Simulation summary

hybrid DFT (HSE06) gives orthorhombic HgMg2ZnSeTe3 (Amm2, #38) a calculated band gap of 1.3 eV.

rMS-RPBEl predicts that AgLaRu2Ge2 (P4mm) has a density of states within about 0.2 eV of the Fermi energy of 0.293 states/eV per atom.

hybrid DFT (HSE06) predicts that orthorhombic AlCoRhNi (Pmmm, #47) (remark: doubtful) has an average volume per atom of 13 Å3/atom.

DFT (r2SCAN) predicts that rhombohedral Ga2Al3N5 (R3m, #160) has a lowest zone-centre optic mode frequency (negative when imaginary) of 109.8 cm^-1, an average lattice thermal conductivity at 300 K of 120.2 W/(m·K), a lattice thermal conductivity κ_⊥ (normal to c) at 300 K of 151.1 W/(m·K) and a Tr(κ_L)/3 at 300 K with zero isotopic mass variance of 129.5 W/(m·K).

evGW@r²SCAN predicts that Ga2S3 (Cm) has a calculated band gap of 3.6 eV. In experiments on Ga2S3 (monoclinic, Cc), the band gap is 3.05 eV (single crystal, 300 K, thermoreflectance).

rev-vdW-DF2 predicts that tetragonal PtS (P42/mmc, #131) (-1.5% [100] uniaxial strain) (remark: without LO-TO splitting) has a maximum zone-center phonon frequency (no LO-TO splitting) of 461 cm^-1.

hybrid DFT (HSE06) gives Mg2AsP7 (P1) a largest As–ligand distance in the first coordination shell of 2.297 angstrom.

DFT-LDA predicts that orthorhombic Mg2Mn2SiGe (Imma, #74) (remark: not the ground state; doubtful: it includes the strain energy of another functional's geometry) has a ΔE_mix vs. P4/nmm MgMnSi and P4/nmm MgMnGe of 28.73 meV atom⁻¹.

DFT (PBEsol) gives monoclinic Sr2HfPtO6 (C2/m, #12) ((001) in-plane biaxial strain of +3%) an E_strained − E_unstrained of 16.93 meV atom⁻¹ and a mean in-plane normal stress in the tension-positive convention of 7.015 GPa.

OFR2 gives Au2InSnSb2 (R3m) (remark: doubtful: it relaxed to a cell whose proportions differ from the given one's by over 8%) a density of states within about 0.2 eV of the Fermi energy of 0.405 states/eV per atom.

hybrid DFT (HSE06) gives Ba2GaNbO6 (Fm-3m) (+1.5% biaxial strain in the (111) plane) a calculated lowest direct bandgap of 4.675 eV.

HSEsol+SOC gives monoclinic Cu3AsTe2Se2 (C2, #5) (+2% [001] uniaxial strain) an average volume per atom of 23 Å3/atom.

DFT (PBEsol) predicts that B11 TiCu ((110) in-plane biaxial strain of -1.5%) has a density of states within about 0.2 eV of the Fermi energy of 0.586 states/eV per atom, a mean Fermi velocity ⟨v_F⟩ of 3.960 10⁵ m/s, an E_strained − E_unstrained of 5.543 meV atom⁻¹ and a mean in-plane normal stress in the tension-positive convention of -4.602 GPa.

B3LYP gives rhombohedral ScNaSe2 (R3m, #160) a calculated band gap of 2.8 eV.

WC gives orthorhombic Hf2N2Se (Immm, #71) (fixed Hf2N2S cell) a calculated band gap of 1.8 eV.

WC gives monoclinic SnS2 (P21, #4) an average volume per atom of 27 Å3/atom.